Calculated properties

[r²SCAN+rVV10] SrIn2Ta2O7 in I4/mmm, #139: formation energy = -2.62 eV per atom
[r2SCAN] NaRhSi in Pnma: bulk modulus = 104 GPa
[r2SCAN] LiCeNi4As4 in Cmmm, #65: formation energy = -0.62 eV per atom
[r²SCAN+rVV10] CsAu in P6_3/mmc, #194: shear modulus = 8.7 GPa, Young's modulus = 23.2 GPa
[r2SCAN] pyrite-type SiAs2: magnetic moment = 0.00 μB per atom
[PBEsol+DMFT at 600 K, paramagnetic] CrThO4 in I4_1/amd, #141, double counting: following, kelvin: 600: gap of the paramagnet by DMFT = 1.2 eV, paramagnet's largest lasting local moment along one axis by DMFT = 1.9 μB, largest instantaneous local moment along one axis by DMFT = 2.23 μB
[r2SCAN] EuRhC2 in Amm2, #38 (remark: the magnetic order is undecided): magnetic moment = 0.00 μB per atom
[r²SCAN+rVV10] BaZnSbF in P4/nmm, #129: volume = 23.7 Å³ per atom; vs observed: volume 24.08 Å³/atom (293 K, diffraction)
[r2SCAN] CrFeNi2 in Pmma, #51: calculated band gap = 0.00 eV
[r²SCAN+U] NaMnAsO4 in Imma, #74, element: Na: mean binding energy of the Na = 3.16 eV per atom, mean voltage for removing all the Na = 3.16 V, swelling with the Na, against the emptied crystal = 18.7 %, energy above rivals with all the Na removed = 68 meV per atom, mean voltage of taking out all its Na = 3.16 V
[r²SCAN+U] MnAsO4 in C2/c: largest atomic moment = 3.32 μB, magnetisation = 0.66 T, lead of parallel spins over the best other order = 3.1 meV per magnetic atom
[r²SCAN+U] Li3Cr3SiO8 in P2/m, #10: magnetic moment = 0.00 μB per atom
[r²SCAN+U] LiFe(SO4)F2 in P-1: volume = 12.7 Å³ per atom
[PBEsol, fully quasi-harmonic] V3RuP4 in Cmce, #64: mean linear thermal expansion at 300 K in the full quasi-harmonic approximation by PBEsol = 8.6 10⁻⁶/K
[r²SCAN+rVV10] Rb3As in P6_3/mmc, #194: density = 3.30 g/cm³, energy above competing phases = -76 meV/atom, cohesive energy = 1.81 eV/atom
[r2SCAN] PrAlSi in I4_1md, #109 (remark: 4f moments left out): magnetic moment = 0.00 μB per atom
[HSE06] cubic Rb3Sb in Fm-3m, #225: calculated band gap = 1.22 eV; vs observed: band gap 1.0 eV (β)
[r²SCAN+rVV10] K2CrF6 in I4/mmm, #139: splitting of the conduction edge between the spins = 1.34 eV
[PBEsol+DMFT at 600 K with a fixed double counting, paramagnetic] CoNi5Pt in Cm, double counting: fixed, kelvin: 600: paramagnet's gap by DMFT = 0.0 eV, mass enhancement by DMFT = 2.3, electronic heat capacity coefficient γ by DMFT, per formula unit = 116.6 mJ/(mol K²), paramagnet's largest lasting local moment along one axis by DMFT = 1.3 μB, largest instantaneous local moment along one axis by DMFT = 1.78 μB
[r2SCAN] LaEuOF3 in P4/nmm, #129: volume = 16.2 Å³ per atom
[PBE] FeNiGe in Pnma, #62: largest atomic moment = 2.02 μB, magnetisation = 0.00 T, size of the spin polarisation at Fermi level = 0.0 %, lead of parallel spins over the best other order = -17 meV per magnetic atom
[r2SCAN] Sc6Tl2B in P-3m1, #164: shear modulus = 43 GPa, Young's modulus = 106 GPa
[an independent-particle absorption spectrum (r²SCAN, shifted to HSE06's gap)] Li3AuS2 in P4_2/mcm, #132, gap: HSE06, wavelength: 1550, thickness: 500: Abbe number = 14.6
[r2SCAN] ordered Hg0.5Zn0.5Te in P-4m2, #115: formation energy = -0.37 eV per atom